Simulation summary

According to PBEsol, ordered MgS<sub>0.25</sub>Se<sub>0.25</sub>Te<sub>0.5</sub> (space group P3m1, trigonal) has an elastic constant C13 of 30.57 GPa, an elastic constant C33 of 64.21 GPa, an elastic constant C44 of 10.87 GPa, a Poisson's ratio (Hill average) of 0.360, a longitudinal speed of sound in a polycrystal of 4.193 km/s and a transverse speed of sound in a polycrystal of 1.960 km/s. According to r2SCAN, S<sub>2</sub>Si (space group P3<sub>2</sub>21, trigonal) has a volume of 21.7 Å³ per atom. As measured, S2Si (I-42d) has a volume of 21.34 Å³/atom (diffraction).